First-principles data

Compound & Space group & Case & Theory & Result & experiment \\
\hline
TaV3N & Pm-3m & - & PBEsol+DMFT & largest screened d-shell local moment in the paramagnetic phase 0.278 Bohr magnetons; maximum equal-time d-shell moment 1.849 Bohr magnetons; mass enhancement factor 1.298 & - \\
aluminium monoxycarbide & P-4m2 & - & PET-OMat-S (machine-learned potential) & isotropic shear modulus μ (Hill approximation) 102.3 GPa; isotropic Young's modulus in the Voigt–Reuss–Hill (VRH) scheme 250.0 GPa; elastic stiffness coefficient c11 338.9 GPa; elastic stiffness coefficient c12 57.55 GPa; elastic stiffness coefficient c13 111.0 GPa; elastic stiffness coefficient c33 164.9 GPa & - \\
RbLi2PSe3S & Cm & - & PET-OMat-S (machine-learned potential) & transverse wave speed cT in a polycrystalline solid 1.917 km/s; ΘD (elastic) 215.4 K & - \\
In2AgZr & P4/mmm & - & DFT-PBEsol & elastic stiffness coefficient c13 76.02 GPa; elastic stiffness coefficient c33 155.1 GPa; elastic stiffness coefficient c44 61.04 GPa; Poisson's ratio (Voigt–Reuss–Hill average) 0.285; isotropic aggregate VP 4.375 km/s; transverse wave speed cT in a polycrystalline solid 2.398 km/s & - \\
Zn2CdMgSe4 & Pmm2 & - & DFT-r2SCAN & calculated minimum direct band gap 1.820 eV & - \\
In2Au3Ni & P-3m1 & - & DFT (LDA) & DOS near EF (about ±0.2 eV) 0.318 states/eV per atom & - \\
Ti2PtAg & P4/mmm & - & DFT-PBEsol & DOS near EF (about ±0.2 eV) 1.144 states/eV per atom; mean Fermi velocity ⟨vF⟩ 3.760 10⁵ m/s; isotropic shear modulus μ (Hill approximation) 59.88 GPa; isotropic Young's modulus in the Voigt–Reuss–Hill (VRH) scheme 160.7 GPa; elastic stiffness coefficient c11 207.8 GPa; elastic stiffness coefficient c12 137.0 GPa & - \\
SrZnCdF6 & P312 & +2% biaxial strain in the (0001) plane, other dimensions held & AM05 & strain energy Es 6.297 meV per atom; ⟨σ∥⟩ (tension positive) 3.067 GPa & - \\
GdCsS2 & P6_3/mmc & - & DFT-HSE06 & volume 29.8 Å^3/atom & volume = 29.35 Å³/atom (293 K, diffraction) \\
Sc2Sr3O5Te & P4/mmm & - & DFT-r2SCAN & electron effective mass 0.48 m_e & - \\
PdAl & R-3m & - & DFT-HSE06 & calculated Eg 0.00 eV & - \\
CaPtAgGe2 & I-4m2 & - & DFT-r2SCAN & volume 19.5 Å^3/atom & - \\
RuW2N & P-6m2 & - & DFT-HSE06 & volume 12.3 Å^3/atom & - \\
NbTa2HfC4 & P4/mmm & - & r2SCAN+rVV10 & DOS near EF (about ±0.2 eV) 0.296 states/eV per atom & - \\
hexagonal-diamond germanium & P6_3/mmc & applied [0001]–[11-20] shear of +1.5% & DFT-HSE06 & calculated Eg 0.30 eV & - \\
Ga2AlIn2P4As & Cm & - & DFT (LDA) & electron effective mass 0.09 m_e & - \\